Calculations on ScVC₂ in No. 166 with PET-MAD-S 1.6 (machine-learned potential) yield an incompressibility of 225 GPa.
With MACE-MPA-0+D3(BJ) (machine-learned potential), we obtain for Cd4ZnSe4Te in R3m (-2% uniaxial strain along [0001]) an average volume per atom of 28.6 Å^3/atom.
Calculations on AuCuSn₈ in No. 21 (under biaxial strain of -3.6% in the (100) plane, other dimensions fixed) with r²SCAN yield a near-Fermi-level density of states (DOS, window half-width ≈ 0.2 eV) of 0.377 states/eV per atom.
Calculations on Ti2SnO6 in C222 with HSE yield a calculated minimum direct band gap of 5.060 eV.
Calculations on ZrNbCN in No. 99 (under uniaxial strain of +3% in the [001] direction, other dimensions fixed) with r²SCAN (remark: doubtful) yield an E_strained − E_unstrained of 16.76 meV atom⁻¹.
Calculations on Nb₃AsP₂ in No. 8 (Cm-ordered, unlike-pair fraction 42%) with PET-MAD-S 1.6 (machine-learned potential) yield a ΔH_f of -1.00 eV/atom.
Calculations on AgGaTe₂ in No. 122 with GGA-PBEsol (remark: doubtful: the gap is so narrow that the bands may be inverted) yield a m_e* of 0.03 mₑ.
With PET-MAD-S 1.6 (machine-learned potential), we obtain for GaAl₂P₃ in No. 156 an incompressibility of 80 GPa.
Calculations on orthorhombic NiGe in Pnma (+1.6% uniaxial strain along [100]) with MACE-MPA-0 (machine-learned potential) yield an E_strained − E_unstrained of 0.964 meV atom⁻¹ and an applied uniaxial stress (σ > 0 for tension) of 1.417 GPa.
With GFN1-xTB (tight binding), we obtain for VTiCN in No. 160 an average volume per atom of 8.8 Å^3/atom.
With DFT-LDA, we obtain for ordered W₀.₂₅Mo₀.₇₅S₀.₇₅Te₁.₂₅ in No. 6 (under 2 GPa) a m_e* of 0.55 mₑ.
With GGA-PBEsol, we obtain for Mg₃BiH₃ in No. 221 an incompressibility of 37 GPa.
With PET-OMat-S (machine-learned potential), we obtain for HfC in No. 186 an average volume per atom of 15.3 Å^3/atom.
As measured, unstrained ZrO2 (monoclinic, P21/c) has a highest zone-centre phonon of 753 cm⁻¹ (powder, Raman spectroscopy). Calculations on rutile-type ZrO2 in P42/mnm (+1.2% biaxial strain in the (001) plane) with rigid-ion Morse (force field) (remark: without LO-TO splitting) yield a maximum zone-center phonon frequency (no LO-TO splitting) of 898 cm-1.
With CHGNet 0.3.0 (machine-learned potential), we obtain for Pb6S5Se in P-3m1 (+4.5% biaxial strain in the (0001) plane) an average volume per atom of 28.1 Å^3/atom.
With GGA-PBE, we obtain for ordered In₀.₁₂₅Al₀.₈₇₅P₀.₆₂₅As₀.₃₇₅ in No. 8 (fixed InGa₇P₅As₃ cell) a harmonic mean of the directional hole effective masses of 0.299 mₑ.